First-principles data

CaGa$_2$O$_4$ (P2/m) was studied in HSE06 hybrid DFT, where its calculated band-gap energy equals 4.93 eV. LiIn$_3$GaP$_3$TeS (Imm2) was studied in HSE06 hybrid DFT, where its calculated band-gap energy equals 1.04 eV. Within HSE06 hybrid DFT, ZnHfN2 (P3m1) is found to have a calculated band-gap energy of 3.37 eV. Within HSE06 hybrid DFT, monoclinic NiP$_2$ is found to have a calculated band-gap energy of 1.09 eV. As measured, NiP2 (C2/c) has an optical gap of 0.73 eV (298 K). BaCaMgWN$_4$ (P-1) was studied in r2SCAN meta-GGA, where its calculated band-gap energy equals 2.49 eV. ZnSnSb$_2$ (R32) was studied in HSE06 hybrid DFT, where its calculated band-gap energy equals 0.00 eV. Measurements on ZnSnSb2 (chalcopyrite, I-42d) find a band gap of 0.4 eV (298 K). LaGaN$_2$ (P3$_1$21) was studied in HSEsol, where its calculated band-gap energy equals 3.82 eV. Within r2SCAN meta-GGA, BeW$_6$O$_{12}$ (P1) is found to have a calculated band-gap energy of 1.73 eV. LiNbO2 (P63/mmc) was studied in HSE06 hybrid DFT, where its calculated band-gap energy equals 2.44 eV. Within r2SCAN meta-GGA, IrB (F-43m) (remark: without spin-orbit coupling) is found to have a calculated band-gap energy of 0.31 eV. Within r2SCANh, (OF$_2$)(PF$_5$) (P1) is found to have a calculated band-gap energy of 5.78 eV. Within HSE06 hybrid DFT, Na2ZnSnS4 (Pc) is found to have a calculated band-gap energy of 3.24 eV. In the lab, Na2ZnSnS4 (tetragonal, I-4) shows a band gap of 3.1 eV. Ca$_2$InGa$_2$Si$_3$O$_{12}$F (P2$_1$/m) was studied in HSE06 hybrid DFT, where its calculated band-gap energy equals 5.56 eV. Mg$_2$RhSb (F-43m) was studied in r2SCAN+rVV10, where its calculated band-gap energy equals 0.00 eV. Within r2SCANh, Cu$_4$TiTeSe$_3$ (R3m) is found to have a calculated band-gap energy of 0.59 eV. Within HSE06+D3, BaSr$_2$H$_6$ (P-3m1) is found to have a calculated band-gap energy of 1.78 eV. MgCdZn$_2$Se$_4$ (I-42m) was studied in r2SCAN+rVV10, where its calculated band-gap energy equals 1.91 eV. Within HSE06 hybrid DFT, La$_2$ScAlO$_6$ (P2$_1$/c) is found to have a calculated band-gap energy of 5.91 eV. Within DD-RSH-CAM with spin-orbit coupling, CaPdO2 (C2/m) is found to have a calculated band-gap energy of 3.92 eV. Within r2SCAN meta-GGA, BaZnGa (P-6m2) is found to have a calculated band-gap energy of 0.00 eV. CdGeAs$_2$ (Pna2$_1$) was studied in DD-r2SCANH with spin-orbit coupling, where its calculated band-gap energy equals 0.57 eV. When CdGeAs2 (I-42d) is measured, the band gap is 0.57 eV. SrHfSnS4 (Pnma) was studied in r2SCAN+rVV10, where its calculated band-gap energy equals 0.60 eV. Within HSE06 hybrid DFT, GaRbSi7P2 (P21/c) is found to have a calculated band-gap energy of 1.36 eV. Rb$_2$CdSnTe$_4$ (I-42m) was studied in HSE06 hybrid DFT, where its calculated band-gap energy equals 1.51 eV.